| Crystal | Symmetry | System | experimental value | Functional | Remark | Result |
|---|---|---|---|---|---|---|
| monoclinic As1 In6 P5 | Cm, No. 8 | - | - | optB88-vdW | - | ΔHf -0.22 eV per atom |
| orthorhombic Mg3 O4 Zn1 | Cmmm, No. 65 | -3% (001) biaxial strain, out-of-plane dimension fixed | - | PBEsol | - | ⟨dNN⟩ 2.044 Å; shortest center-to-vertex distance in the Mg coordination polyhedron 2.027 Å; maximum distance from Mg to its first-shell neighbors 2.082 Å |
| hexagonal Cr2 Sb1 Te1 | P-6m2, No. 187 | - | - | PBEsol | - | near-Fermi-level density of states (DOS, window half-width ≈ 0.2 eV) 0.627 states/eV per atom; average electron speed at the Fermi level 3.900 10⁵ m/s; spin polarization near EF 27.11 %; maximum local spin moment 2.888 μ_B |
| trigonal Mg2 O3 Zn1 | P-3m1, No. 164 | +1.2% equibiaxial strain in (0001) | - | PBE | - | me* 0.32 m₀ |
| GeSe (germanium(II) selenide) | - | two-dimensional structure, ε_biax = +1% in plane | - | PBEsol | without LO-TO splitting | highest-frequency Γ mode without LO–TO splitting 241 cm⁻¹ |
| InSbNi2O6 | R3 | +2% biaxial strain in the (0001) plane, other dimensions held | - | PW91+U | - | total magnetic moment per atom 0.00 μB per atom |
| CaTiO3 | R3m | - | CaTiO3 (Pnma): volume 11.18 Å³/atom (diffraction) | PBEsol | - | mean atomic volume 11.5 Å³/atom |
| hexagonal Co1 Rh1 | P-6m2, No. 187 | +1% equibiaxial strain in (0001) | - | PBEsol | without LO-TO splitting | highest-frequency Γ mode without LO–TO splitting 279 cm⁻¹ |
| orthorhombic Ba1 Bi1 I1 O2 | Cmcm, No. 63 | - | - | r²SCAN+D3(BJ) | - | calculated Eg^dir 3.670 eV |
| monoclinic MgSiO3 (magnesium metasilicate) | C2/m, No. 12 | - | MgSiO3 (phase not stated): density 3.192 g/cm³ (298 K, monoclinic crystals) | PBE | - | unit-cell parameter a 12.81 Å; unit-cell parameter b 2.919 Å; c 5.635 Å; mass per unit volume 3.212 g cm⁻³; ⟨dNN⟩ 1.711 Å; lattice angle β of the conventional cell 99.96 ° |
| orthorhombic Cu1 Li1 S2 | Pnnm, No. 58 | - | - | PBEsol | - | calculated band-gap energy 0.34 eV |
| VTiSi2 | Pmmm | - | - | MACE-MPA-0 (machine-learned potential) | - | min. optical phonon freq. at Γ (imag. as negative) 115.3 cm⁻¹ |